First-principles data

GaSnBi2 (Fm-3m) by AM05 → V/N 26.4 A^3/atom
Bi1 Pd2 Te3 (P-3m1) by rev-vdW-DF2 → V/N 26.6 A^3/atom
C14H12Cl6Si2 (P-1) by r2SCAN+D3(BJ) → V/N 13.2 A^3/atom [experimental value: volume 13.78 Å³/atom (293 K, diffraction)]
PuRu (Pm-3m), +1.6% uniaxial strain along [110] by DFT (r2SCAN) (remark: doubtful) → V/N 19.7 A^3/atom [experimental value: unstrained PuRu (Pm-3m): volume 19.03 Å³/atom (diffraction)]